DFT results

When Hf3SSeTe4 (No. 156) (P = 6 GPa) is calculated with MN15-L, the calculated bandgap is 0.0 eV.
In experiments on P (black, Cmce), the bulk modulus is 30.4 GPa (298 K, isothermal). When P (P2/m) is calculated with vdW-DF, the bulk modulus B is 25 GPa.
When ordered ZnSe$_{0.2}$Te$_{0.8}$ (I$\bar{4}$) is calculated with r2SCAN meta-GGA, the optical transition energy (median) is 4.964 eV.
When Cr$_2$Mo$_2$C$_3$ (C2/m) (+1.5% axial strain in the [010] direction) is calculated with DFT (PBEsol), the atomic volume is 10 Å³/atom.
In experiments on unstrained C (diamond, Fd-3m), the band gap is 5.48 eV (0 K). We ran r2SCAN+rVV10 on C (R-3m) (+3.6% shear strain between [1-100] and [11-20]) and found that its calculated bandgap is 0.0 eV.
We ran HSE06 hybrid DFT on TiTaFeCo (F-43m) (remark: doubtful) and found that its average DOS within approximately ±0.2 eV of the Fermi level is 0.302 states/eV per atom, its spin polarization ratio near the Fermi energy is 55.93 % and its maximum site-projected spin moment is 2.071 μ_B.
We ran DFT-LDA on Al6Si5 (R-3c) (-1% uniaxial strain along [0001]) and found that its electron effective mass is 0.38 m_e.
When ZnCuBaGe$_2$ (I$\bar{4}$m2) is calculated with HSE12, the average DOS within approximately ±0.2 eV of the Fermi level is 0.219 states/eV per atom, the Voigt–Reuss–Hill shear modulus is 47.60 GPa, the aggregate Young's modulus Y (VRH) is 114.3 GPa, the C11 is 120.9 GPa, the C12 is 32.42 GPa and the C13 is 39.34 GPa.
When AgCa$_2$ (P$\bar{6}$2m) is calculated with PET-OMAD-S (machine-learned potential), the wavenumber of the lowest-lying optical phonon at the Brillouin zone centre (negative if imaginary) is 54.84 cm-1.
When Co2PdGeSi2 (P4/mmm) is calculated with DFT (PBEsol), the crystallographic density D$_x$ is 8.075 g cm⁻³, the mean NN distance is 2.435 Å, the cell parameter a is 2.783 Å, the c-axis lattice parameter is 9.373 Å and the mean Pd-site bond distance (CN = 8) is 2.638 Å.
We ran DFT (PBEsol) on Li6WO6 (R-3) and found that its enthalpy of formation is -2.2 eV per atom.
We ran MACE-MPA-0 (machine-learned potential) on SnCdGe$_2$P$_3$As (P1) (remark: without LO-TO splitting) and found that its top zone-centre optical mode is 306 cm-1.
In the lab, RuLuBa2O6 (Fm-3m) shows a volume of 14.15 Å³/atom (diffraction). We ran r2SCAN meta-GGA on double perovskite RuLuBa$_2$O$_6$ and found that its atomic volume is 14 Å³/atom.
When PbGeTeO6 (P312) is calculated with DFT (PBEsol), the hole effective mass (harmonic mean over directions) is 0.649 m_e, the Voigt–Reuss–Hill shear modulus is 50.98 GPa, the aggregate Young's modulus Y (VRH) is 132.6 GPa, the C11 is 242.5 GPa and the C12 is 110.9 GPa.
We ran SevenNet-0 (machine-learned potential) on ordered Hg$_{0.5}$Cd$_{0.5}$S$_{0.5}$Te$_{0.5}$ (R3m) and found that its enthalpy of formation is -0.3 eV per atom.
We ran rev-vdW-DF2 on VSe$_2$ (R3m) (P = 0.5 GPa) and found that its average DOS within approximately ±0.2 eV of the Fermi level is 0.508 states/eV per atom, its mean Fermi speed is 2.037 10⁵ m/s, its spin polarization ratio near the Fermi energy is -42.05 % and its maximum site-projected spin moment is 0.798 μ_B.
When LiRu$_2$Mn (R$\bar{3}$m) (P = 9 GPa) is calculated with DFT (PBEsol), the dilatation ΔV/V is -3.797 %.
When La3Al4Ge2 (C2/m) is calculated with LDA+SOC, the calculated bandgap is 0.0 eV.
We ran r2SCAN meta-GGA on V3CAs (Cmcm) and found that its average DOS within approximately ±0.2 eV of the Fermi level is 0.738 states/eV per atom, its Voigt–Reuss–Hill shear modulus is 85.43 GPa, its aggregate Young's modulus Y (VRH) is 224.6 GPa, its Voigt-Reuss-Hill Poisson ratio ν$_{VRH}$ is 0.314, its longitudinal wave velocity of the polycrystalline aggregate is 6.889 km/s and its polycrystalline transverse sound velocity is 3.586 km/s.
When MnPtCoSn (F-43m) is calculated with SOGGA11, the enthalpy of formation is -0.3 eV per atom.
We ran r2SCAN meta-GGA on Ga$_2$Co$_3$Ge (Cmmm) (antiferromagnetic order between adjacent (001) planes) and found that its total magnetic moment per atom is 0.0 μB per atom.
We ran GW (G₀W₀@r2SCAN) on ZnBaAsF (P4/nmm) and found that its calculated E$_g$ (direct) is 1.162 eV.
We ran DFT (PBEsol) on Ba2CuO3 (Immm) (+2.4% uniaxial strain along [010], other dimensions held) and found that its average DOS within approximately ±0.2 eV of the Fermi level is 0.119 states/eV per atom, its elastic strain energy is 4.047 meV/atom and its uniaxial stress σ (positive in tension) is 3.468 GPa.
When AlAsO4 (C2221) (on the lattice of GaAsO4) is calculated with HSE06 hybrid DFT, the calculated E$_g$ (direct) is 6.221 eV.
We ran DFT (PBEsol) on double perovskite La$_2$MgGeO$_6$ (-2% equibiaxial strain in (0001)) and found that its atomic volume is 11 Å³/atom.
We ran r2SCAN+D3(BJ) on AgAuBr4 (C2/m) (remark: doubtful: two programs disagree under rev-vdW-DF2) and found that its b is 6.910 Å.
When GaRhRuMn (R3m) is calculated with r2SCAN meta-GGA, the average DOS within approximately ±0.4 eV of the Fermi level is 0.507 states/eV per atom and the maximum site-projected spin moment is 3.618 μ_B.
When IrCo$_3$Na$_4$Te$_8$ (R$\bar{3}$m) (with the lattice vectors of Ag$_4$Co$_3$IrTe$_8$) is calculated with HSE06 hybrid DFT, the calculated bandgap is 0.3 eV.
We ran DFT (PBEsol) on Sc$_2$MgO (R$\bar{3}$m) and found that its elastic Debye temperature θ$_D$ is 468.5 K.
Experiment gives unstrained WO3 (P21/c) an electron mass of 0.9 m_e (298 K, approximate value). When tetragonal WO$_3$ (P4/ncc) (-1.5% axial strain in the [001] direction) is calculated with DFT (PBEsol) (remark: doubtful: the cell's symmetry or starting geometry may have kept it from a lower structure), the electron effective mass is 0.24 m_e.
When InAcOS$_2$ (P4/nmm) is calculated with MACE-MPA-0 (machine-learned potential), the enthalpy of formation is -1.9 eV per atom.
When MoTaSe4 (C2/m) (on the lattice of ZrTaSe4) is calculated with rev-vdW-DF2, the average DOS within approximately ±0.2 eV of the Fermi level is 0.677 states/eV per atom.